Computed values

Crystal, Symmetry, System, Method, Remark, Result, experimental value
Cu3AsS4, I-42m, "Fe substituting for Cu (site 1 of 2), 1 in 12", r2SCAN, -, unit-cell edge length a 5.289 Å; unit-cell parameter c 10.50 Å; average distance from the dopant site to its 4 nearest neighbors 2.271 Å; volume change per atom 1.302 %, -
FeSi-type RuSi, -, -, r2SCAN, -, unit-cell edge length a 4.708 Å, a = 4.703 Å (FeSi type)
Zr5Ti2N7, I4/mmm, -, r2SCAN, -, unit-cell edge length a 3.190 Å; unit-cell parameter c 31.46 Å, -
NaBaGaF6, "P312, #149", "point defect Pb_Na, on 1 of 6 sublattice sites", HSE06, -, unit-cell edge length a 5.678 Å; unit-cell parameter c 5.339 Å; average distance from the dopant site to its 6 nearest neighbors 2.562 Å; volume change per atom 2.173 %, -
Ca2GeS4, "P21, #4", "point defect As_S (site 3 of 4), on 1 of 16 sublattice sites", HSE06, -, unit-cell edge length a 6.578 Å; cell length b 6.788 Å; unit-cell parameter c 7.716 Å; mean shortest interatomic distance from the doping site 2.371 Å; volume change per atom 1.203 %, -
Rb2Ag4S3, "C2/m, #12", -, r2SCAN, -, unit-cell edge length a 18.08 Å; cell length b 4.301 Å; unit-cell parameter c 11.85 Å; β (conventional cell) 108.4 degrees, "a = 17.808, b = 4.31, c = 11.799 Å (single crystal, 294 K, single-crystal X-ray diffraction, on the paper's own axes)"
Pd3In, Pm-3m, "Rh substituting for Pd, 1 in 24", r2SCAN, -, unit-cell edge length a 3.996 Å; average distance from the dopant site to its 12 nearest neighbors 2.816 Å; volume change per atom -0.233 %, -
C49 HfSi2, "Cmcm, #63", "point defect Ga_Si (next to 6 Hf and 2 Si), 5% Ga doping", r2SCAN, -, unit-cell edge length a 3.665 Å; cell length b 14.60 Å; unit-cell parameter c 3.647 Å; average distance from the dopant site to its 8 nearest neighbors 2.726 Å; volume change per atom 0.511 %, -
Ti2AlC MAX phase, -, "point defect Pb_Ti, on 1 of 16 sublattice sites", r2SCAN, -, unit-cell edge length a 3.073 Å; unit-cell parameter c 13.83 Å; average distance from the dopant site to its 3 nearest neighbors 2.523 Å; volume change per atom 2.036 %, -
Ta4Ti3C7, "R3m, #160", "point defect Hf_Ti (site 2 of 3), 16.7% Hf doping", r2SCAN, -, unit-cell edge length a 3.136 Å; unit-cell parameter c 53.64 Å; average distance from the dopant site to its 6 nearest neighbors 2.274 Å; volume change per atom 1.460 %, -
Fe2PtAl3, "P4/mmm, #123", -, PBEsol, -, unit-cell edge length a 2.912 Å; unit-cell parameter c 8.703 Å, -
ordered AlP0.4Sb0.6, "I-4m2, #119", -, r2SCAN, -, unit-cell edge length a 4.167 Å; unit-cell parameter c 29.47 Å, -
CaMgPd, "Pnma, #62", -, r2SCAN, -, unit-cell edge length a 7.308 Å; cell length b 4.322 Å; unit-cell parameter c 8.486 Å; mass density 4.233 g cm⁻³; avg. NN distance rNN 2.863 Å; separation of the closest pair of atoms 2.746 Å, -
FeWO4Cl, P4/nmm, -, r2SCAN+rVV10, not the ground state, unit-cell edge length a 6.671 Å; unit-cell parameter c 5.261 Å, "a = 6.677, c = 5.27 Å (diffraction)"
TaIr4Al5, P4/mmm, "Hf substituting for Ta, 1 in 4", r2SCAN, -, unit-cell edge length a 2.958 Å; unit-cell parameter c 16.14 Å; average distance from the dopant site to its 12 nearest neighbors 2.913 Å; volume change per atom 0.654 %, -
ordered W0.5Mo0.5Pd2, "P4/mmm, #123", -, r2SCAN, -, unit-cell edge length a 2.745 Å; unit-cell parameter c 11.94 Å; mass density 13.03 g cm⁻³; avg. NN distance rNN 2.745 Å; separation of the closest pair of atoms 2.745 Å, -